Simulation summary

Formula & Space group & System & measured & Method & Result \\
\hline
Ag$_6$AsPS$_6$ & R3 & - & - & r2SCAN & average volume per atom 21.4 Å^3/atom \\
GaN$_4$Y$_3$ & P3m1 & - & - & GW (G₀W₀@PBE) & computed energy gap 1.58 eV \\
Al$_2$FeLa$_3$O$_9$ & P4/mmm & +1.6% biaxial strain in the (001) plane & - & PBEsol & (001) out-of-plane strain -1.107 % \\
O$_4$SiZr & F-43m & - & O4SiZr (I41/amd): volume 10.94 Å³/atom (diffraction) & PBE & average volume per atom 23.9 Å^3/atom \\
HfN$_2$W & P-6m2 & +1.5% uniaxial strain along [1-100] & - & r2SCAN & avg. transverse strain ε$_T$ -0.497 % \\
CdCu$_2$O$_4$Sn & P-3m1 & +3.6% shear strain between [1-100] and [11-20] & - & PBEsol & spin polarisation in the vicinity of the Fermi level -36.89 %; largest local spin magnetic moment μ$_{spin}$ 0.178 Bohr magnetons; ΔE vs. the undeformed cell 2.036 meV atom⁻¹; shear stress 1.226 GPa \\
CrSe$_2$ & - & 2D form & - & WC & electronic density of states near the Fermi level (within about 0.2 eV) 0.802 states/eV per atom; spin polarisation in the vicinity of the Fermi level 85.89 %; largest local spin magnetic moment μ$_{spin}$ 2.369 Bohr magnetons \\
O3-NaCoO2 & R-3m & +1.6% uniaxial strain along [1-100] & unstrained NaCoO2 (rhombohedral, ABCABC oxygen packing, R-3m): a = 2.88, c = 15.58 Å (powder) & r2SCAN & a-axis lattice constant 2.917 angstrom; length of lattice vector c 15.38 angstrom; ρ$_{calc}$ 5.057 g/cm³; mean NN distance 2.028 angstrom; distance from cobalt to the closest atom in its first coordination shell 1.937 angstrom; longest center-to-vertex distance in the Co coordination polyhedron 1.951 angstrom \\